Simulation summary

Experiment gives unstrained VN (Fm-3m) a volume of 8.79 Å³/atom (diffraction). GFN1-xTB (tight binding) predicts that VN (vanadium nitride) (#194) (+1.5% biaxial strain parallel to (0001)) has a volume of 8 Å³/atom.
In experiments on unstrained NiSe (P63/mmc), the volume is 15.51 Å³/atom (diffraction). PET-OMAD-S (machine-learned potential) gives NiSe (nickel selenide) (#225) (+0.5% biaxial strain parallel to (001)) a volume of 15 Å³/atom.
DFT (PBE) gives Ni₃Au₂CuSn₆ (#164) a volume of 20 Å³/atom.
When unstrained Rh (Fm-3m) is measured, the volume is 13.75 Å³/atom (diffraction). MEAM (force field) gives hcp rhodium (#194) (+1.6% axial strain in the [112̄0] direction) a volume of 14 Å³/atom.